Simulation summary

AuSe in C2/c; TM; cell volume per atom: 21.6 Å³ per atom [measured: AuSe (C2/m): volume = 23.11 Å³/atom (diffraction)]
tetragonal Bi4CuAu4 in I-42m, tetragonal, 2 GPa; r²SCAN+D3(BJ)+SOC; cell volume per atom: 23.2 Å³ per atom
Pt5Au in P-62m; PBEsol; cell volume per atom: 15.4 Å³ per atom
tetragonal Ag4Pd4Mg in I4/mmm, tetragonal, biaxial ε_∥ = -3%, (110) plane; EAM (force field); cell volume per atom: 16.1 Å³ per atom
1T''-VTe2 in C2/m; rev-vdW-DF2; cell volume per atom: 24.2 Å³ per atom
trigonal SnPb3Hg2S6 in P3m1, trigonal; PET-MAD-S 1.6 (machine-learned potential); cell volume per atom: 24.4 Å³ per atom
monoclinic Ge4Si5C3 in Cm, monoclinic, 4 GPa; GFN1-xTB (tight binding); cell volume per atom: 18.8 Å³ per atom
monoclinic Al2Se3S2 in Cm, monoclinic, uniaxial strain ∥ [010]: +1%; PBEsol; cell volume per atom: 22.3 Å³ per atom
triclinic Ta2AgNaN4 in P1, triclinic; r2SCAN; cell volume per atom: 15.2 Å³ per atom
cubic AuMgSb in F-43m, cubic; r2SCAN; cell volume per atom: 22.6 Å³ per atom
tetragonal AuCs5O2Te in P4/mmm, tetragonal, uniaxial strain ∥ [001]: -0.75%; r2SCAN; cell volume per atom: 39.2 Å³ per atom
cubic SnAuSb in F-43m, cubic; OFR2; cell volume per atom: 25.4 Å³ per atom